Calculated properties

DFT-PBE run on Cu (Fm-3m), Co substituting for Cu, 1 in 27 (remark: doubtful: it includes the strain energy of another functional's geometry) finished: ΔE_sub = 0.70 eV
DFT-PBEsol run on CeAgSb2 (P4/nmm) finished: volume = 24.1 Å^3/atom [measured: volume = 25.53 Å³/atom (diffraction)]
DFT-PBEsol run on keatite (silicon dioxide), (001) face, 4.6 Å thick film finished: ionization potential = 6.62 eV [measured: SiO2 (amorphous): ionisation energy = 9.4 eV]
DFT-r2SCAN run on BaMo6S8 (R-3), neutral vacancy on the S sublattice (VS) (4-fold site), 30-atom simulation cell finished: average outward movement of the atoms coordinating the defect site = 0.075 Å, largest displacement magnitude among host-lattice atoms = 0.169 Å
DFT (LDA) run on Pt3SSe3Te2 (P3m1) finished: density of states within about 0.4 eV of the Fermi energy = 0.324 states/eV per atom
DFT-PBEsol run on β-nickel monoaluminide, (110) face, 6.1 Å thick film finished: average nearest-neighbor distance ⟨dNN⟩ = 2.434 Å, extent of the slab's atomic coordinates along the surface normal = 4.202 Å, minimum interatomic distance = 2.384 Å
rev-vdW-DF2 run on vulcanite copper(II) telluride (Pmmn), 2D sheet, N = 2 layers finished: density of states within about 0.2 eV of the Fermi energy = 0.366 states/eV per atom
SCAN run on MgZn2O3 (P2_1), La substituting for Mg (LaMg), substitution level 1/4 (remark: doubtful: it includes the strain energy of another functional's geometry) finished: ΔE_sub = 0.53 eV
mBJ run on CdCuGeO4 (Pmc2_1) finished: maximum atom-resolved spin moment = 0.773 μB
DFT-r2SCAN run on HfNbC2 (R-3m), neutral interstitial O atom (O_i), 28-atom simulation cell finished: density of states within about 0.4 eV of the Fermi energy = 0.240 states/eV per atom
DFT-PBEsol run on AuCuIn8 (C222), (010) face, 11.9 Å thick film finished: WF = 4.10 eV
PET-OMat-S (machine-learned potential) run on hexagonal lanthanum(III) chloride finished: formation energy = -2.63 eV/atom [measured: formation enthalpy = -263.6 kcal/mol, or -2.858 eV/atom (298 K)]